First-principles data

| Compound | Symmetry | experiment | Theory | Mean atomic volume [Å³ per atom] |
|---|---|---|---|---|
| VReSi4 | P4/mmm | - | GGA-PBEsol | 12.6 |
| alpha-NaVO3 | C2/c | NaVO3 (Cc): volume 13.74 Å³/atom (diffraction) | r²SCAN | 13.8 |
| LiTlO2 | R-3m | - | r2SCAN+rVV10 | 14.8 |
| YPS | Pnma, orthorhombic | - | r²SCAN | 19.7 |
| LaNbO2F4 | P63/m | - | r2SCAN+rVV10 | 14.3 |